Calculated properties

- MoTiLa₂N₄ (space group No. 187), S(N) (next to 3 La, 1 N and 3 Ti), 1-in-16 replacement: PBEsol lattice parameter a 3.176 angstrom, lattice parameter c 11.83 angstrom, avg. dopant–NN distance (7 neighbors) 2.479 angstrom, relative change in volume per atom 2.766 %
- In₅P₄Sb (112̄0) surface (space group No. 160), 8.5 Å thin film: vdW-DF-cx EA 3.76 eV
- chalcopyrite GaAgS₂ (110) surface (space group No. 122), 8.0 Å thin film: PET-OMAD-S (machine-learned potential) surface energy σ 0.41 J/m²
- cubic Ag2O (space group Pn-3m): PBEsol lattice parameter a 4.707 angstrom, crystallographic density Dx 7.382 g/cm³, average nearest-neighbor distance ⟨dNN⟩ 2.038 angstrom, average bond length from O to its 4 closest atoms 2.038 angstrom; vs measured: a = 4.73 Å (cuprite type), density = 7200 kg/m³
- SnGe₂ (space group No. 156), Ge(Sn)⁰ (site 2 of 2), 24 atoms/cell: PBE average displacement of first-nearest-neighbor atoms away from the defect site -0.116 angstrom, maximum displacement of a host atom from its unrelaxed position 0.125 angstrom
- L10 FeNi (space group No. 123): PBEsol net magnetic moment μ 1.58 Bohr magnetons per atom; vs measured: Fe0.5Ni0.5 (alloy, Fm-3m): saturation moment per atom = 1.65 μB (magnetisation)
- HfZn₂O₄ (space group No. 141), N(O), 1-in-16 replacement: PBEsol lattice parameter a 6.110 angstrom, lattice parameter c 8.677 angstrom, avg. dopant–NN distance (4 neighbors) 2.042 angstrom, relative change in volume per atom 0.132 %
- PdIrGe₂ (010) surface (space group No. 26), 18.6 Å thin film: r2SCAN average nearest-neighbor distance ⟨dNN⟩ 2.464 angstrom, film thickness measured between the outermost atomic centers 17.50 angstrom, shortest interatomic contact 2.430 angstrom
- Nb₂C (100) surface (space group No. 62), 16.3 Å thin film: PBEsol average nearest-neighbor distance ⟨dNN⟩ 2.143 angstrom, film thickness measured between the outermost atomic centers 14.86 angstrom, shortest interatomic contact 2.076 angstrom
- Sb₂SeTe₂ (space group No. 160), nanosheet, 1L: PBE+D3(BJ) (remark: doubtful) EA 4.02 eV
- CdZn2S2Se (space group I-4m2), (100) surface, 5.9 Å film: PBEsol surface energy σ 0.49 J/m²
- AlGa₃Mg₂O₈ (space group No. 44), Va(Ga)⁰ (6-fold site), 28 atoms/cell: PW91 calculated largest Eg near the Fermi energy 2.983 eV, calculated E_gap (HOMO-LUMO) 0.000 eV